DFT results

KBiS2 (P-3m1) | WC | calculated E$_{g}$^dir 1.650 eV; vs expt.: KBiS2 (alloy, Fm-3m): band gap = 1.23 eV (diffuse reflectance)